Compound & Symmetry & System & experiment & Functional & Remark & Result \\
\hline
ordered Hf$_{0.5}$Zr$_{0.5}$N (11$\bar{2}$0) & P$\bar{6}$m2 & 9.4 Å thin film & - & RPBE & - & E$_{vac}$ − E$_F$ 3.7 eV \\
As2 In3 Sb1 & Imm2 & - & - & GGA-PBE & - & a 4.485 angstrom; unit-cell parameter b 13.45 angstrom; unit-cell parameter c 6.329 angstrom; D$_{calc}$ 5.359 g cm⁻³; mean nearest-neighbor separation 2.709 angstrom; shortest interatomic distance d$_{min}$ 2.684 angstrom \\
pyrite-type AuSb$_2$ (001) & - & 10.2 Å thin film & - & r²SCAN & doubtful: it includes the strain energy of another functional's geometry & surface energy per unit area 0.4 J/m^2 \\
Nb1 O4 V1 & Pmn2$_1$ & - & - & GGA-PBE & - & magnetic moment 0.3 μB per atom \\
Co1 Cr1 Si2 (001) & P2$_1$ & 13.7 Å thin film & - & GGA-PBE & - & E$_{vac}$ − E$_F$ 3.9 eV \\
reidite (ZrSiO$_4$) & - & - & ZrSiO4 (I41/amd): band gap 7.1 eV (estimate from synchrotron-excited luminescence spectra) & HSE06@PBE & - & calculated largest spacing between adjacent energy levels near the Fermi level 6.432 eV; calculated HOMO-LUMO gap 6.432 eV \\
Co1 Fe1 (010) & Cmmm & 8.0 Å thin film & - & LDA & - & magnetic moment 2.2 μB per atom \\
Al1 As1 Ga3 N3 & P3m1 & neutral nitrogen vacancy (site 3 of 6), 48-atom supercell & - & GGA-PBE & - & density of states N(E) averaged over approximately E$_F$ ± 0.4 eV 0.172 states/eV per atom \\
C2 Ge1 Pb3 & P3m1 & - & - & GGA-PBE & - & density of states N(E) averaged over approximately E$_F$ ± 0.2 eV 0.262 states/eV per atom \\
ordered MgGe$_{0.5}$Si$_{0.5}$O$_3$ & Cc & - & - & SevenNet-l3i5 (machine-learned potential) & - & atomic volume 12 A^3/atom \\
Ge2 Mn3 Pd3 Si1 & P$\bar{6}$2m & - & - & LDA & - & formation energy -0.3 eV per atom \\
Au4Ag & R-3m & (10-11) surface, 5.0 Å film & - & PBE+D4 & - & density of states N(E) averaged over approximately E$_F$ ± 0.2 eV 0.322 states/eV per atom \\
Zr8S12TeSe3 & - & sheet & - & GGA-PBEsol & - & mean nearest-neighbor separation 2.565 angstrom; thickness between the outermost atoms 3.356 angstrom; a 12.69 angstrom; unit-cell parameter b 14.65 angstrom; mean bond length at the Se site for 3-fold coordination 2.681 angstrom; mean bond length at the Te site for 3-fold coordination 2.899 angstrom \\
Mo1 Re1 S3 Se1 & P3m1 & antimony atom occupying a selenium lattice site, 1 out of 4 & - & optB88-vdW & doubtful: the cells may differ in a second way, such as a distortion that only some of them made, so their differences needn't come from the stated change & density of states N(E) averaged over approximately E$_F$ ± 0.4 eV 0.265 states/eV per atom \\
Co1 Ni3 Si8 & P4/mmm & neutral nickel vacancy (site 1 of 2), 48-atom supercell & - & GGA-PBE & - & density of states N(E) averaged over approximately E$_F$ ± 0.4 eV 0.220 states/eV per atom \\
gamma-Ni$_2$SiO$_4$ & - & neutral oxygen vacancy, vs. pure elements, 28 atoms/cell & - & GGA-PBE & - & formation energy E$_f$ 4.6 eV \\